BaRu₂Sn₂ (space group I4/mmm) was studied in r2SCAN, where its density equals 7.892 g/cm³, its mean distance to the nearest neighbour equals 2.812 Å, its lattice constant a equals 4.665 Å, its lattice constant c equals 11.16 Å and its mean distance from the Ru site to its 4 nearest neighbours equals 2.606 Å. TiRhCu (space group C2/c) was studied in r2SCAN+D3(BJ)-ATM, where its volume equals 13.7 Å³/atom. Within r2SCAN, CsLaSe2 (space group R-3m) is found to have a lowest optical phonon at the zone centre (negative if imaginary) of 53.17 cm⁻¹, a mean lattice thermal conductivity at 300 K of 2.096 W/(m K), a lattice thermal conductivity across the c axis at 300 K of 2.442 W/(m K), a lattice thermal conductivity along the c axis at 300 K of 1.403 W/(m K) and a mean lattice thermal conductivity at 300 K with a single isotope of each element of 2.111 W/(m K). Within r2SCAN+D3(BJ), FeTaTe₃ (space group P2₁/m) is found to have a net moment of 0.46 μB/atom. Hf₄RuAl (space group I422) was studied in HSE06, where its energy of formation equals -0.32 eV/atom. Within BEEF-vdW, LaCuSb2 (space group P4/nmm) is found to have a volume of 25.5 Å³/atom. BiInO₃ (space group Pna2₁) ((001)-plane biaxial strain: -1.2%) was studied in PBEsol (remark: without LO-TO splitting), where its top optical phonon equals 582 cm-1. Cd3Zn5S8 (space group P3m1) was studied in HSE06, where its computed smallest direct gap equals 2.466 eV. Within HSE06, InAl₃P₃As (space group Amm2) is found to have a volume of 22.3 Å³/atom. Within Stillinger-Weber (force field), Hg₂ZnSe₃ (space group P3m1) (at 8 gigapascals) (remark: without LO-TO splitting) is found to have a top optical phonon of 349 cm-1. LaMn₂AlGaSi (space group P4mm) was studied in MS-PBEl (remark: doubtful: it relaxed to a cell whose proportions differ from the given one's by over 8%), where its net moment equals 0.93 μB/atom. Within PBEsol, ZrIrP (space group F4̄3m) is found to have a Poisson's ratio (Hill average) of 0.349, a longitudinal speed of sound in a polycrystal of 5.232 km/s, a transverse speed of sound in a polycrystal of 2.519 km/s and an elastic Debye temperature of 322.9 K. black P was studied in r2SCAN+rVV10, where its volume equals 19.7 Å³/atom. Experiment gives it a volume of 19.03 Å³/atom (293 K, diffraction). CaIn₂P₂ (space group R3̄m) was studied in PBEsol, where its volume equals 24.3 Å³/atom. Measurements on CaIn2P2 (P63/mmc) find a volume of 24.39 Å³/atom (90 K, diffraction). Within r2SCAN+rVV10, Au₂RuBr₆ (space group R3̄) is found to have a density of 6.996 g/cm³, a mean distance to the nearest neighbour of 2.555 Å, a lattice constant a of 6.833 Å, a lattice constant c of 17.16 Å and a mean distance from the Au site to its 6 nearest neighbours of 2.790 Å. Ti2S (space group P63/mmc) was studied in PBEsol (remark: doubtful), where its phonon-limited resistivity at 300 K equals 96.8 μΩ cm. Measurements on Ti2S (Pnnm) find a resistivity of 300 μΩ cm (293 K). Within r2SCAN, W₂AlGaS₈ (space group Cm) is found to have a density of 5.209 g/cm³, a mean distance to the nearest neighbour of 2.321 Å, a lattice constant a of 11.15 Å, a lattice constant b of 6.790 Å, a lattice constant c of 6.127 Å and a β of the conventional cell of 97.56 °. BaZnAl3 (space group I4mm) was studied in HSE06 (remark: without LO-TO splitting), where its top optical phonon equals 302 cm-1. Within HISS, CaCo₂SiPb (space group I4mm) is found to have a density of states within about 0.2 eV of the Fermi level of 0.199 states/eV per atom. Within rSCAN, AgAl (space group P213) is found to have a density of states within about 0.2 eV of the Fermi level of 0.202 states/eV per atom. Within HSE06, TaSbO5 (space group P4/nmm) is found to have a computed smallest direct gap of 4.450 eV. Within r2SCAN+rVV10, SnVAsO₆ (space group P312) (remark: not the ground state) is found to have a volume of 10.3 Å³/atom. Within PBEsol, Cs₂CaBrClI₂ (space group Immm) is found to have a mean electron mass of 0.32 m_e. CsNaZn₂P₂ (space group P4mm) was studied in r2SCAN, where its hole mass (harmonic mean over directions) equals 0.494 m_e. Within PBEsol, CdGa₂O₄ (space group P4̄2m) is found to have a lowest optical phonon at the zone centre (negative if imaginary) of 85.39 cm⁻¹, a mean electronic relative permittivity of 4.021, a mean lattice thermal conductivity at 300 K of 11.95 W/(m K), a lattice thermal conductivity across the c axis at 300 K of 14.19 W/(m K), a lattice thermal conductivity along the c axis at 300 K of 7.472 W/(m K) and a mean lattice thermal conductivity at 300 K with a single isotope of each element of 12.18 W/(m K). Mg₂HgZn₃O₆ (space group P3m1) was studied in PBEsol, where its lowest optical phonon at the zone centre (negative if imaginary) equals 21.28 cm⁻¹. Ca₂PdO₄ (space group Cmmm) was studied in MACE-MPA-0 (machine-learned potential), where its lowest optical phonon at the zone centre (negative if imaginary) equals 123.4 cm⁻¹. Within PBEsol, ordered Mg₀.₅Cd₀.₅S (space group R3m) ((0001)-plane biaxial strain: +0.75%) is found to have an energy relative to the unstrained cell of 0.789 meV/atom and a mean in-plane stress, positive in tension of 0.750 GPa. InPO4 (space group I41/amd) was studied in PBEsol, where its lattice constant a equals 6.707 Å, its lattice constant c equals 5.906 Å, its density equals 5.245 g/cm³, its mean distance to the nearest neighbour equals 1.662 Å and its shortest distance from In to another atom equals 2.213 Å. When InPO4 (orthorhombic, Cmcm) is measured, the density is 4.9 g/cm³ (298 K). Within SevenNet-l3i5 (machine-learned potential), In₄GaN₄Sb (space group R3m) is found to have a lowest optical phonon at the zone centre (negative if imaginary) of 17.44 cm⁻¹. Within SevenNet-0+D3(BJ) (machine-learned potential), Lu₃InGaN₅ (space group Imm2) is found to have an energy of formation of -1.25 eV/atom. Within evGW0@PBEsol, Tl₂HSBr (space group P2₁/m) is found to have a computed band gap of 2.85 eV.